compound  symmetry  theory  magnetic moment [μB/atom]  observed
CrSb2  Pnnm  r²SCAN  0.00  CrSb2 (I4/mcm): saturation moment per atom 0.4 μB (saturation moment)